Simulation summary

W5Nb (space group Cmmm) | PW91 | mean atomic volume 16.5 Å³/atom
ordered NaCl0.6I0.4 (space group C2/m, monoclinic), biaxially strained by +1% in the (001) plane | PET-OMAD-S (machine-learned potential) | mean atomic volume 26.8 Å³/atom
Ti3Ag (space group Pm-3m, cubic), biaxially strained by -2% in the (001) plane | r²SCAN | net magnetization 0.00 μB per atom
SiO2 (space group P41212), at 4 GPa | SevenNet-0 (machine-learned potential) | H − H(P63/mmc) -92.64 meV atom⁻¹
MnZnSe2 (space group P3m1, trigonal), biaxially strained by -0.8% in the (11-20) plane | AM05 | mean atomic volume 24.2 Å³/atom
PtNiSi2 (space group Pmc21, orthorhombic), biaxially strained by +3% in the (100) plane | SevenNet-l3i5 (machine-learned potential) | mean atomic volume 13.9 Å³/atom
BaHfAsBi (space group R3m, rhombohedral), keeping the BaHfSbBi lattice | SCAN | density of states N(E) averaged over approximately E_F ± 0.2 eV 0.224 states/eV per atom | ⟨v_F⟩ 5.062 10⁵ m/s
Sc3Y2Al3N8 (space group Cm), -2.4% biaxial strain in the (010) plane | PET-OMat-S+D3(BJ) (machine-learned potential) | mean atomic volume 10.9 Å³/atom
Cu2SnBi (space group P-6m2, hexagonal) | MACE-MPA-0 (machine-learned potential) | bulk modulus B 65 GPa
TiNbAl6 (space group Cmmm, orthorhombic), -1% [100] uniaxial strain | PET-OMat-S (machine-learned potential) (remark: without LO-TO splitting) | maximum zone-center phonon frequency (no LO-TO splitting) 388 cm⁻¹
NaVO2S (space group P4/mmm, tetragonal) | WC (remark: doubtful) | density of states N(E) averaged over approximately E_F ± 0.2 eV 0.109 states/eV per atom
PdSeS (space group P21/c, monoclinic), -0.5% [001] uniaxial strain | rVV10 | minimum optical phonon frequency ω_min at the Γ point (imaginary modes negative) 30.35 cm⁻¹
GeHfO4 (space group P21/m, monoclinic), +1.5% [100] uniaxial strain | PBEsol | cell parameter a 6.134 Å
lithium manganese arsenate (space group I-4, tetragonal) | PBEsol | net magnetization 0.71 μB per atom
anatase-type zirconia (space group I41/amd, tetragonal), biaxially strained by -2% in the (110) plane | rigid-ion Morse (force field) | mean atomic volume 14.0 Å³/atom; vs expt.: unstrained ZrO2 (P21/c): volume 11.72 Å³/atom (diffraction)
ordered AlP0.5Sb0.5 (space group R3m, rhombohedral), biaxially strained by -1.6% in the (0001) plane | HSE06 | calculated bandgap energy 0.95 eV